Formula  Symmetry  System  expt.  Functional  Remark  Result
trigonal HgTe  P3221  strained +3.6% in shear between [11-20] and [0001]  -  HSE  -  mean distance to the nearest neighbour 2.693 Å; shortest distance from Hg to its first shell of neighbours 2.683 Å; longest distance from Hg to its first shell of neighbours 2.714 Å
WNi2  P6/mmm  -  -  r2SCAN+rVV10  -  density of states within about 0.2 eV of the Fermi level 0.705 states/eV per atom; mean Fermi velocity 4.670 10⁵ m/s
YGaP2  P-4m2  -  -  AM05  -  lowest optical phonon at the zone centre (negative if imaginary) 61.09 cm⁻¹
Li5GaO4  P2/m  -  -  GGA-PBEsol  -  shear modulus (Hill average) 62.51 GPa; Young's modulus (Hill average) 157.1 GPa; Poisson's ratio (Hill average) 0.257; longitudinal speed of sound in a polycrystal 7.487 km/s; transverse speed of sound in a polycrystal 4.285 km/s
tetragonal BeSe  P4/nmm  -  -  rev-vdW-DF2  -  volume 18 Å³/atom
tetragonal EuAgSeF  P4/nmm  under uniaxial strain of +3% in the [110] direction  unstrained EuAgSeF (P4/nmm): band gap 2.11 eV (powder, diffuse reflectance spectroscopy)  HSE  doubtful  calculated band gap 1.3 eV
AlRuGa  Cmcm  -  -  GGA-PBEsol  -  shear modulus (Hill average) 116.4 GPa; Young's modulus (Hill average) 287.2 GPa; Poisson's ratio (Hill average) 0.234; longitudinal speed of sound in a polycrystal 6.484 km/s; transverse speed of sound in a polycrystal 3.820 km/s; elastic Debye temperature 526.4 K
tetragonal BaYTe2F  P4/mmm  -  -  r²SCAN  -  calculated band gap 1.2 eV
tetragonal CaMgSe2  P4/mmm  -  -  GGA-PBEsol  -  volume 23 Å³/atom
beta-SeO2  -  biaxially strained by -1.6% in the (001) plane  unstrained SeO2 (P42/mbc): volume 14.75 Å³/atom (286 K, diffraction)  HSE06+D3(BJ)  -  volume 14 Å³/atom
Nb6InSn  Pm-3  -  -  r²SCAN  -  lattice constant a 5.306 Å; density 8.791 g/cm³; mean distance to the nearest neighbour 2.705 Å; shortest distance from Sn to its first shell of neighbours 2.958 Å; longest distance from Sn to its first shell of neighbours 2.958 Å
rhombohedral CdInPSe  R3m  -  -  AFQMC  -  cohesive energy 2.995 eV/atom
tetragonal Hf2WIn  P4/mmm  -  -  GGA-PBEsol  -  density 13.96 g/cm³; mean distance to the nearest neighbour 2.895 Å; lattice constant a 3.421 Å; lattice constant c 6.663 Å; mean distance from the Hf site to its 9 nearest neighbours 2.948 Å
monoclinic MgHg2Se3  Cm  -  -  r²SCAN  -  highest zone-centre vibration of the computed cell 282.8 cm⁻¹
monoclinic ordered Sc0.5Al0.5N  P2/m  -  -  r²SCAN  -  lowest optical phonon at the zone centre (negative if imaginary) 169.3 cm⁻¹
orthorhombic Bi2O2S  Pnnm  -  -  r²SCAN  -  formation energy -1.1 eV/atom
K2NaSbO4  I-4  -  -  PBEsol+D3  -  electron effective mass 0.47 m_e
Cs2Mg2SbBi  P4mm  -  -  optPBE-vdW  -  electron effective mass 0.27 m_e
hexagonal BaSi2  P6/mmm  -  BaSi2 (Pnma): formation enthalpy -36.6 kcal/mol, or -0.529 eV/atom (298 K)  RPA@r2SCAN  doubtful: it includes the strain energy of another functional's geometry  formation energy -0.3 eV/atom
rhombohedral WRu3Si4  R3  -  -  r2SCAN+SOC  -  volume 13 Å³/atom
Ni2Zn2Ge  P-3m1  -  -  HSE  -  density of states within about 0.2 eV of the Fermi level 0.338 states/eV per atom
trigonal MgZn5S4Te2  P3m1  -  -  r2SCAN+SOC  doubtful: it includes the strain energy of another functional's geometry  formation energy -0.8 eV/atom
tetragonal TaZnAl2  I-4m2  -  -  HISS  -  lowest optical phonon at the zone centre (negative if imaginary) 143.6 cm⁻¹
trigonal PbSi3  P3m1  cell parameters taken from SnSi3  -  HSE  -  calculated band gap 0.0 eV